| crystal | symmetry | system | measured | theory | remark | V/N [Å3/atom] |
|---|---|---|---|---|---|---|
| TaRuAl2 | I-4m2, No. 119 | - | - | GGA-PBE | - | 15.4 |
| ordered HfSi0.25Ge0.75S | I-42m, No. 121 | - | - | DFT-LDA | - | 16.4 |
| Ti2AlN | P63/mmc, No. 194 | -1% biaxial strain in the (0001) plane | - | PET-MAD-S 1.6 (machine-learned potential) | - | 13.0 |
| zinc-blende HgSe | F-43m, No. 216 | - | volume = 28.07 Å³/atom (diffraction) | GGA-PBE | - | 30.6 |
| B2NP | P3m1, No. 156 | - | - | GGA-PBEsol | - | 8.7 |
| GaBPSb | P3m1, No. 156 | - | - | AM05 | - | 19.0 |
| ZnTe | F-43m, No. 216 | at 2 GPa | ZnTe (F-43m) at ambient pressure: volume = 28.08 Å³/atom (diffraction) | PBE+U | - | 28.0 |
| fcc Cu | - | at 3 GPa | Cu (Fm-3m) at ambient pressure: volume = 11.50 Å³/atom (diffraction) | GFN1-xTB (tight binding) | - | 13.5 |
| ordered Mg0.5Cd0.5Te | R3m, No. 160 | - | - | GGA-PBE | - | 35.1 |
| PbHgO2 | R-3m | - | - | r²SCAN | - | 20.8 |
| NaP3 | R-3m, No. 166 | - | - | r²SCAN | doubtful: it relaxed to a cell whose proportions differ from the given one's by over 8% | 31.9 |
| AlSb | F-43m, No. 216 | - | volume = 28.86 Å³/atom (diffraction) | PBEsol+D3(BJ) | - | 28.7 |
| L10 NiCu | - | - | - | r²SCAN | - | 10.9 |
| ZrPdSi | F-43m | - | - | GGA-PBEsol | doubtful | 18.3 |
| SrBi2O6 | P-31m, No. 162 | - | volume = 15.77 Å³/atom (diffraction) | GGA-PBEsol | - | 16.0 |
| anti-CdI2-type Ta2C | - | - | volume = 13.77 Å³/atom (293 K, diffraction) | r²SCAN | - | 13.8 |
| NbZr2CN2 | I4mm, No. 107 | - | - | MACE-MPA-0 (machine-learned potential) | - | 12.1 |
| ordered Ga0.25Al0.75N | P3m1, No. 156 | - | - | DFT-LDA | - | 10.5 |
| antiperovskite Ti3AlC | - | - | - | optB88-vdW | - | 14.6 |
| CaPd2Si2 | I4/mmm, No. 139 | - | - | DFT-LDA | - | 16.7 |
| Pb2NH | R-3m, No. 166 | - | - | DFT-LDA | - | 16.3 |
| NaCl-type LaTe | - | -1.5% biaxial strain in the (111) plane | unstrained LaTe (Fm-3m): volume = 32.91 Å³/atom (diffraction) | MACE-MPA-0 (machine-learned potential) | - | 33.8 |
| C15 HfW2 | Fd-3m, No. 227 | - | volume = 18.08 Å³/atom (diffraction) | PET-OMAD-S (machine-learned potential) | - | 17.9 |
| wurtzite AlN | - | at 4.5 GPa | AlN (P63mc) at ambient pressure: volume = 10.43 Å³/atom (diffraction) | GGA-PBE | - | 10.5 |
| Pt2Si | I4/mmm, No. 139 | at 4 GPa | Pt2Si (I4/mmm) at ambient pressure: volume = 15.49 Å³/atom (diffraction) | GGA-PBEsol | - | 15.0 |
| BaCu2S2 | I4/mmm | - | BaCu2S2 (Pnma): volume = 19.67 Å³/atom (diffraction) | GGA-PBEsol | - | 18.3 |
| cubic CaAuBi | - | - | volume = 26.80 Å³/atom (diffraction) | DFT-LDA | - | 25.8 |
| Heusler HfCu2Al | Fm-3m | - | - | r²SCAN | - | 14.6 |
| AgAlTe2 | I-42d | - | volume = 29.31 Å³/atom (diffraction) | GGA-PBE | - | 31.4 |
| NiAl2 | P-3m1, No. 164 | - | - | GGA-PBE | - | 13.9 |
| NbAl | I41/amd, No. 141 | - | - | CHGNet 0.3.0 (machine-learned potential) | - | 16.9 |
| wurtzite CdSe | - | - | volume = 28.05 Å³/atom (diffraction) | AM05 | - | 28.6 |